| Compound | Space group | System | Theory | Volume [Å³ per atom] | expt. |
|---|---|---|---|---|---|
| TaNbSi2 | P4/mmm | - | DFT (LDA) | 16 | - |
| In5As3Sb2 | I-4m2 | -1.6% biaxial strain in the (001) plane | DFT (PBEsol) | 30 | - |
| LaTiNO2 | I212121 | - | MACE-MPA-0 (machine-learned potential) | 13 | - |
| PbSnHf2O6 | P4/mmm | - | SevenNet-l3i5 (machine-learned potential) | 14 | - |
| PtRu11 | Pmm2 | - | DFT (r2SCAN) | 14 | - |
| AuAg4 | R-3m | - | PET-OMAD-S (machine-learned potential) | 17 | - |
| Sn2CuAg5 | Pmm2 | -2% biaxial strain in the (100) plane | DFT (PBE) | 19 | - |
| SiGe7 | P3m1 | - | GFN1-xTB (tight binding) | 24 | - |
| GaAl3N4 | P3m1 | -1.5% biaxial strain in the (0001) plane | DFT (PBEsol) | 10 | - |
| Ru2NbZrSi2 | Pm | at 8 GPa | DFT (r2SCAN) | 15 | - |
| SnGe3Se4 | Pm | - | vdW-DF-cx | 25 | - |
| Ru2IrNiSi8 | R3m | at 20 GPa | PET-OMAD-S (machine-learned potential) | 13 | - |
| GaInAu2O4 | C2/m | - | DFT (PBEsol) | 13 | - |
| Ru3WO8 | Cmmm | - | DFT (PBE) | 11 | - |
| Sb4S3Te3 | C2/m | -2% biaxial strain in the (001) plane | PET-OMat-S+D3(BJ) (machine-learned potential) | 28 | - |
| MoW3S8 | Imm2 | -2% uniaxial strain along [100] | PBE+D3(BJ) | 17 | - |
| Fe5Co4Pd | P4/m | -1.6% uniaxial strain along [110] | PET-OMat-S (machine-learned potential) | 12 | - |
| Cu2SrO2 | I41/amd | +1% biaxial strain in the (110) plane | PBE+D4 | 15 | - |
| Ruddlesden-Popper Sr2ZrO4 | I4/mmm | - | DFT (PBEsol) | 15 | - |
| rock salt hafnium(III) nitride | - | - | RPBE | 12 | volume = 11.53 Å³/atom (diffraction) |
| Co2ErGe | Pnma | - | DFT (PBE) | 16 | - |
| M'-yttrium orthotantalate | P2/c | -1.5% biaxial strain in the (001) plane | DFT (PBEsol) | 12 | unstrained YTaO4 (P2/c): volume = 12.21 Å³/atom (diffraction) |
| Ni2GeSi | P21/m | - | DFT (PBEsol) | 13 | - |
| VAlC2 | P3m1 | +2% uniaxial strain along [0001] | DFT (PBEsol) | 11 | - |